DFT results

r2SCAN+rVV10 gives rhombohedral Fe$_{2}$Co$_{2}$PdPtNi$_{2}$ (R3m, No. 160) (remark: doubtful: it includes the strain energy of another functional's geometry) a formation energy of 0.0 eV/atom.

MACE-MPA-0 (machine-learned potential) predicts that the (001) orthorhombic CoNi surface (Pmmn, No. 59) (17.1 Å thick film) has a specific surface energy of 3.2 J/m2.

r2SCAN meta-GGA predicts that the (100) orthorhombic TaWN$_{2}$ surface (Imm2, No. 44) (5.8 Å thick film) (remark: doubtful: it includes the strain energy of another functional's geometry) has a specific surface energy of 2.6 J/m2.

PET-OMat-S (machine-learned potential) gives a La substitutional on Rb in hexagonal RbMo3Te3 (No. 176) (1/4 substitution) an energy of substitution of 0.1 eV.

DFT (PBE) gives the (100) surface of orthorhombic PtSi (Pnma) (11.2 Å film) (remark: doubtful: it includes the strain energy of another functional's geometry) a specific surface energy of 1.5 J/m2.

PBEsol+U gives the (11-20) trigonal ordered Mg$_{0.5}$Zn$_{0.5}$O surface (P3m1, No. 156) (9.8 Å thick film) (remark: doubtful: it includes the strain energy of another functional's geometry) a specific surface energy of 1.2 J/m2.

In the lab, LaTe (Fm-3m) shows a = 6.422 Å (diffraction) and a density of 6.68 g/cm³ (cubic, theoretical density). r2SCAN meta-GGA predicts that rocksalt lanthanum monotelluride has a lattice parameter a of 6.488 angstrom, a density of 6.480 g cm⁻³, an average nearest-neighbor distance of 3.244 angstrom and a shortest interatomic contact of 3.244 angstrom.

DFT (PBE) predicts that NbWS2Se2 (Cm) (remark: doubtful: it includes the strain energy of another functional's geometry) has a mixing energy relative to WSSe and NbSSe in the Cm structure of 4.187 meV/atom.

DFT (PBEsol) predicts that the (11-20) rhombohedral ScZnAlO$_{4}$ surface (R3m, No. 160) (4.8 Å thick film) has a valence band maximum below the vacuum level of 5.8 eV.

r2SCAN meta-GGA gives the (10-11) surface of CaZn2Sb2 (P-3m1) (3.5 Å film) a valence band maximum below the vacuum level of 4.5 eV.

PBE+D3(BJ) gives Br substituting for Se in WMo3S6Se2 (Pmm2) (1 in 4) an energy of substitution of 1.0 eV.

DFT (PBEsol) gives the (001) monoclinic ordered Zr$_{0.5}$Ti$_{0.5}$O$_{2}$ surface (P2/c, No. 13) (7.6 Å thick film) a specific surface energy of 1.1 J/m2.

revPBE gives the (001) Pt2Mo-type VNi$_{2}$ surface (Immm, No. 71) (18.8 Å thick film) a DOS near E$_{F}$ (about ±0.2 eV) of 1.046 states/eV per atom.

SevenNet-l3i5+D3(BJ) (machine-learned potential) predicts that a neutral yttrium monovacancy in trigonal YGaSe$_{3}$ (P3m1, No. 156) (35-atom cell, μ$_{i}$ = μ$_{i}$(pure element)) has a formation energy E$_{f}$ of 7.2 eV.

PBE+D3(BJ) gives monoclinic ordered Mg$_{0.5}$Cd$_{0.5}$I$_{2}$ (P2$_{1}$/m, No. 11) an average volume per atom of 40 Å³/atom.

In experiments on Au (Fm-3m), the mean surface energy is 1.39 J/m² (at the melting point). PET-OMAD-S (machine-learned potential) predicts that the (111) surface of Au (Fm-3m) (11.7 Å film) has a specific surface energy of 1.0 J/m2.

DFT-LDA predicts that SnSi2O6 (C222) (remark: doubtful: it includes the strain energy of another functional's geometry) has a formation energy of -2.5 eV/atom.

DFT (PBEsol) predicts that the (110) half-Heusler TiPtGe surface (F-43m, No. 216) (8.4 Å thick film) (remark: doubtful: the gap is so narrow that the bands may be crossed or inverted) has a calculated minimum direct band gap of 0.078 eV.

DFT-LDA gives an oxygen dopant on a nitrogen site (next to 1 B) in trigonal GaAlB$_{2}$N$_{4}$ (P3m1, No. 156) (1-in-16 replacement) a lattice parameter a of 2.817 angstrom, a unit cell dimension c of 9.537 angstrom, a mean distance between the dopant and the closest atom of 1.429 angstrom and a ΔV/V (per-atom volumes) of -0.195 %.

DFT (PBE) gives tetragonal Ba$_{2}$CaPbZr$_{4}$O$_{12}$ (I4/mmm, No. 139) (remark: doubtful) an orientationally averaged effective hole mass (harmonic average) of 1.327 m_0.

HSEsol gives neutral iron on the chromium site in cubic iron chromium sulfide (Fd-3m, No. 227) (28-site supercell) a net magnetic moment of the simulation cell (spin only) of 8.002 μB and a largest local spin magnetic moment μ$_{spin}$ of 3.332 μB.

DFT (PBEsol) gives the (11-20) rhombohedral Ga$_{2}$NAs surface (R3m, No. 160) (3.6 Å thick film) a valence band maximum below the vacuum level of 5.5 eV.

DFT (PBEsol) gives the (001) surface of Co2CuAl (C2/c) (4.1 Å film) a DOS near E$_{F}$ (about ±0.2 eV) of 1.060 states/eV per atom, a spin polarization around the Fermi energy of -44.01 % and a largest local spin magnetic moment μ$_{spin}$ of 1.414 μB.

DFT-LDA predicts that the (001) surface of rock-salt YN (Fm-3m) (9.8 Å film) (remark: doubtful: it includes the strain energy of another functional's geometry) has a specific surface energy of 1.3 J/m2.

DFT-LDA gives the (100) tetragonal BaZnAsF surface (P4/nmm, No. 129) (4.2 Å thick film) a CBM depth below vacuum of 3.2 eV.

r2SCAN meta-GGA gives P substituting for Te (3-fold site) in a sheet of Sb2Te3 (16.7% P) (remark: doubtful) a WF of 5.1 eV.

When AlSb (F-43m) is measured, the volume is 28.86 Å³/atom (diffraction). DFT (PBE) predicts that AlSb (F-43m) has an average volume per atom of 30 Å³/atom.

PBEsol+D3(BJ) gives a neutral sulfur monovacancy in rhombohedral silver bismuth sulfide (R-3m, No. 166) (28-atom cell, μ$_{i}$ = μ$_{i}$(pure element)) (remark: doubtful: it includes the strain energy of another functional's geometry) a formation energy E$_{f}$ of 2.4 eV.

DFT (PBE) predicts that a tantalum dopant on a niobium site (site 3 of 5) in monoclinic Nb$_{5}$C$_{2}$N$_{3}$ (Cm, No. 8) (1-in-15 replacement) has a DOS near E$_{F}$ (about ±0.4 eV) of 0.451 states/eV per atom.

Experiment gives Ca3SiO5 (R3m) a formation enthalpy of -2929 kJ/mol (hatrurite, 298 K). MACE-MPA-0 (machine-learned potential) predicts that rhombohedral Ca3SiO5 (R3m) has a formation energy of -3.2 eV/atom.

In the lab, MoS2 (P63/mmc) shows an electron mass of 0.85 m_e (approximate, electron-doped surface layer, density of order 1e13 cm-2, ARPES). vdW-DF2 gives 3R-MoS2 (R3m) an effective mass of electrons of 0.77 m_0.

DFT (PBEsol) predicts that the (001) orthorhombic CrFe$_{2}$ surface (Fmmm, No. 69) (11.8 Å thick film) (remark: not the ground state) has an average nearest-neighbor distance of 2.387 angstrom, an extent of the slab's atomic coordinates along the surface normal of 9.762 angstrom and a shortest interatomic contact of 2.378 angstrom.